Computed values

DFT (r2SCAN) predicts that Ca3Cu2O5 [Immm, orthorhombic] (+0.5% biaxial strain in the (010) plane) has an average volume per atom of 12 Å³ per atom.
SevenNet-l3i5 (machine-learned potential) predicts that Fe8Co4GaGe3 [P-43m, cubic] has an isotropic aggregate V_P of 4.564 km s⁻¹, a polycrystalline shear wave velocity of 1.823 km s⁻¹ and a Debye temperature from elastic wave velocities of 270.5 K.
DFT (r2SCAN) gives BaBiCuS3 [Cmcm, orthorhombic] a formation energy of -1.1 eV/atom.
PET-OMat-S+D3(BJ) (machine-learned potential) gives HgIn4As4Se [R3m, rhombohedral] an isotropic shear modulus μ (Hill approximation) of 22.45 GPa, a polycrystalline Young's modulus (Hill) of 58.91 GPa, a c11 of 86.87 GPa, a c12 of 36.28 GPa, a c13 of 32.13 GPa and a c33 of 95.83 GPa.
EAM (force field) gives Ni5Cu3 [Cmmm, orthorhombic] an average volume per atom of 11 Å³ per atom.
DFT (PBEsol) predicts that dicobalt germanide [Pnma, orthorhombic] (spins ferromagnetic) has a unit cell dimension a of 4.950 angstrom, a b of 3.767 angstrom, a lattice parameter c of 7.131 angstrom, a mass density of 9.515 g/cc and an average nearest-neighbor distance of 2.342 angstrom. Experiment gives Co2Ge (hexagonal, P63/mmc) a density of 8.91 g/cm³ (theoretical). Experiment gives Co2Ge (orthorhombic Co2Si-type, Pnma) a = 5.02, b = 3.82, c = 7.26 Å (XRD, on the paper's own axes).
HSE06+D3 predicts that Ga7AlSe5S3 [P3m1, trigonal] (at 1 GPa) has a unit cell dimension a of 3.671 angstrom, a lattice parameter c of 31.54 angstrom, a mass density of 4.539 g/cc, an average nearest-neighbor distance of 2.399 angstrom, a minimum distance from S to its nearest neighbors of 2.349 angstrom and a largest S–ligand distance in the first coordination shell of 2.355 angstrom.
hybrid DFT (HSE06) predicts that Pb7SnS8 [Fm-3m, cubic] has a computed smallest direct gap of 0.408 eV and a hole effective mass (harmonic mean over directions) of 0.100 m_0.
MS2 predicts that copper cobalt tin sulfide [Fmm2, orthorhombic] (-3% uniaxial strain along [010]) has a max. atomic spin moment m_s of 2.334 μB, a strain energy of 7.139 meV atom⁻¹ and a σ (uniaxial, tension positive) of -2.782 GPa.
SCAN+rVV10 gives AgAlSnSe4 [I-4, tetragonal] an effective mass of electrons of 0.19 m_0.
MACE-MPA-0 (machine-learned potential) predicts that SrPtTl6 [P4/mmm, tetragonal] (remark: doubtful: it relaxed to a cell whose proportions differ from the given one's by over 8%) has a lowest optical phonon frequency at Γ (imaginary shown as negative) of -27.50 cm-1.
LAK gives CaIrO3-type magnesium metagermanate (+1% biaxial strain in the (001) plane) an effective mass of electrons of 0.30 m_0.
DFT (PBEsol) gives Hf3Zr3CoSb2 [P-62m, hexagonal] a c33 of 202.8 GPa, a c44 of 93.50 GPa, a Hill-averaged Poisson ratio of 0.254, an isotropic aggregate V_P of 4.805 km s⁻¹, a polycrystalline shear wave velocity of 2.758 km s⁻¹ and a Debye temperature from elastic wave velocities of 334.5 K.
r²SCAN+D3(BJ) gives Zr2TiS4Se2 [P3m1, trigonal] an average volume per atom of 22 Å³ per atom.
SevenNet-0 (machine-learned potential) gives La2Ir4GaSi3 [P-4m2, tetragonal] an isotropic shear modulus μ (Hill approximation) of 27.82 GPa, a polycrystalline Young's modulus (Hill) of 78.58 GPa, a c11 of 178.4 GPa, a c12 of 121.0 GPa, a c13 of 140.2 GPa and a c33 of 198.1 GPa.
DFT-LDA predicts that MnPtSe3S [Pm, monoclinic] (spins 120° spiral) has a net magnetization of 0.0 μ_B/atom.